{"compound": "rhombohedral HgCd2Be2S5", "space_group": "R3m, rhombohedral", "method": "PET-OMat-S+D3(BJ) (machine-learned potential)", "remark": "without LO-TO splitting", "top zone-centre optical mode [cm-1]": 636}
{"compound": "tetragonal CuCo2Nb", "space_group": "P4/mmm, tetragonal", "method": "HSE06 hybrid DFT", "remark": "doubtful: a missing or small moment may come from starting with too little spin, or none", "average DOS within approximately ±0.2 eV of the Fermi level [states/eV per atom]": 0.144, "Voigt–Reuss–Hill shear modulus [GPa]": 109.8, "polycrystalline Young's modulus (Hill) [GPa]": 284.1, "C11 [GPa]": 339.2, "C12 [GPa]": 141.2, "C13 [GPa]": 189.1}
{"compound": "monoclinic InAgGeTe2S2", "space_group": "C2, monoclinic", "method": "GW (G0W0 from PBEsol)", "computed bandgap [eV]": 1.6}
{"compound": "tetragonal Al5IrLa", "space_group": "P4/mmm, tetragonal", "method": "r2SCAN meta-GGA", "cell volume per atom [Å^3/atom]": 19}
{"compound": "tetragonal AlCr5", "space_group": "P4/mmm, tetragonal", "method": "PBEsol+DMFT", "largest paramagnetic-state d-shell local moment at long times [μB]": 1.097, "maximum short-time (τ = 0) d-shell moment [μB]": 2.352, "mass enhancement factor": 1.950}
{"compound": "TaNiCuAl", "space_group": "F-43m", "method": "HSE06 hybrid DFT", "B_0 [GPa]": 189}
{"compound": "La2AsSe", "space_group": "P4/mmm", "method": "r2SCAN meta-GGA", "average DOS within approximately ±0.2 eV of the Fermi level [states/eV per atom]": 0.392, "mean carrier speed at the Fermi energy [10⁵ m/s]": 6.643, "isotropically averaged Drude plasma energy [eV]": 4.070, "intraband plasma frequency ω_p (E ∥ ab) [eV]": 4.046, "Drude plasma energy ħω_p along the c axis [eV]": 4.118, "ρ × λ (directional average) [10⁻¹⁶ Ω m²]": 20.87}
{"compound": "tetragonal TaTi2Sb", "space_group": "P4/mmm, tetragonal", "method": "DFT-LDA", "average DOS within approximately ±0.2 eV of the Fermi level [states/eV per atom]": 0.691, "mean carrier speed at the Fermi energy [10⁵ m/s]": 3.483}
{"compound": "TiRuTe", "space_group": "F-43m", "method": "B3LYP", "computed smallest valence-to-conduction band gap at the same k-point [eV]": 2.473}
{"compound": "monoclinic AgKSbCl6", "space_group": "C2, monoclinic", "method": "r2SCAN meta-GGA", "⟨d_NN⟩ (Sb site, 6-fold coordination) [Å]": 2.537}
{"compound": "rock-salt SrO", "space_group": "Fm-3m, cubic", "system": "under 12 GPa", "method": "DFT (PBEsol)", "remark": "without LO-TO splitting", "top zone-centre optical mode [cm-1]": 267, "experimental value": "SrO (Fm-3m) at ambient pressure: highest zone-centre phonon 224.2 cm⁻¹ (TO mode)"}
{"compound": "tetragonal ScLiS2", "space_group": "I41/amd, tetragonal", "method": "B1WC", "computed smallest valence-to-conduction band gap at the same k-point [eV]": 2.246}